VZr2NbSi4 (Pmmm) by PET-MAD-S 1.6 (machine-learned potential) -> lowest optical-branch frequency at the BZ center (negative for an imaginary mode) -139.3 cm⁻¹
rhombohedral CoNiO₂ (R-3m, #166), -2.4% (11-20) biaxial strain by DFT-PBE -> strain along the (11-20) plane normal 3.589 %
trigonal AlIn₂Sb₃ (P3m1, #156) by DFT-PBEsol -> compression modulus 46 GPa
tetragonal AgAl₆AuLa₂ (P4mm, #99), uniaxial strain ∥ [010]: -1% by DFT-PBEsol -> electronic density of states near the Fermi level (within about 0.2 eV) 0.254 states/eV per atom, E(ε) − E(0) 0.775 meV/atom, stress along the uniaxial loading direction (positive for tension) -1.225 GPa
orthorhombic CuFeLa₄O₈ (Cmmm, #65) by DFT-PBEsol -> magnetic moment 0.22 μB/atom
WVN2 (C2/c) by DFT-PBEsol -> electronic density of states near the Fermi level (within about 0.4 eV) 0.457 states/eV per atom
tetragonal CHfN₂Zr₂ (I4mm, #107), +2.4% (001) biaxial strain by PW91 -> electronic density of states near the Fermi level (within about 0.2 eV) 0.287 states/eV per atom, E(ε) − E(0) 24.42 meV/atom, average of the two in-plane principal stresses (tension taken as positive) 12.02 GPa
orthorhombic KNO₃ (Pmmn, #59), initial structure: P21/m by PET-MAD-S 1.6+D3(BJ) (machine-learned potential) -> relative energy vs. the Pnma polymorph 7.32 meV/atom
InS, nanosheet by DFT-PBE -> electron affinity (EA) 4.65 eV
rhombohedral C₃Hf₄N (R-3m, #166), +0.5% (0001) biaxial strain by PET-OMAD-S (machine-learned potential) -> average volume per atom 12.1 A^3/atom
L12 GeNi₃, under 2 GPa by SCAN -> mean carrier speed at the Fermi energy 1.694 10⁵ m/s
monoclinic CSZr (C2/m, #12), +1% (001) biaxial strain by DFT-PBE -> electronic density of states near the Fermi level (within about 0.2 eV) 0.230 states/eV per atom, E(ε) − E(0) 1.450 meV/atom, average of the two in-plane principal stresses (tension taken as positive) 1.880 GPa
tetragonal CdTi (P4/nmm, #129) by WC -> average volume per atom 18.1 A^3/atom [experimental value: volume = 18.88 Å³/atom (diffraction)]
orthorhombic TiW (Cmmm, #65), -3% (001) biaxial strain by MACE-MPA-0 (machine-learned potential) (remark: without LO-TO splitting) -> top zone-centre optical mode 249 cm⁻¹
zinc blende BN, under biaxial strain of +3% in the (111) plane, other dimensions fixed by DFT-PBE (remark: without LO-TO splitting) -> top zone-centre optical mode 1014 cm⁻¹ [experimental value: unstrained BN (zinc blende (cubic), F-43m): highest zone-centre phonon = 1056 cm⁻¹ (Raman scattering)]
cubic O₃PbTi (Pm-3m, #221), optimization started from an orthorhombic Pmmm cell by MS2 (remark: doubtful: it includes the strain energy of another functional's geometry) -> ΔH_f -2.45 eV/atom [experimental value: O3PbTi (macedonite, P4mm): formation enthalpy = -1198.7 kJ/mol (298.15 K)]
tetragonal CoHf₂Mn (I4/mmm, #139) by RPBE (remark: doubtful: it includes the strain energy of another functional's geometry) -> energy per atom referenced to the P4/mmm-ordered phase with 33% unlike pairs 15.06 meV/atom
tetragonal BiOSeTl (P4/mmm, #123) by SevenNet-l3i5 (machine-learned potential) -> average volume per atom 23.6 A^3/atom
rhombohedral Fe₂Mn₃NaO₈ (R3m, #160) by PBE+U -> maximum site-projected spin moment 4.300 μ_B
rhombohedral Cu₃FeZr₂ (R-3m, #166) by EAM (force field) -> compression modulus 147 GPa
hexagonal Co₅Y (P6/mmm, #191) by DFT-PBEsol -> calculated density 8.099 g cm⁻³, average nearest-neighbor distance 2.460 angstrom, length of lattice vector a 4.829 angstrom, c-axis lattice parameter 3.894 angstrom, mean bond length between the Y site and its 18 nearest neighbours 2.997 angstrom [experimental value: density = 7.6 g/cm³ (X-ray density), a = 4.942, c = 3.976 Å (diffraction)]
cubic AlAs, -1.6% (110) biaxial strain by DFT-PBE -> m_h* (harmonic average over directions) 0.235 m₀, E(ε) − E(0) 5.539 meV/atom, average of the two in-plane principal stresses (tension taken as positive) -2.344 GPa
tetragonal Hf₂O₉Sr₃Zr (P4/mmm, #123), -1.5% (001) biaxial strain by DFT-PBEsol -> computed E_g^dir 3.701 eV
trigonal GeO₈Si₃ (P3, #143) by RPBE -> m_e* 1.51 m₀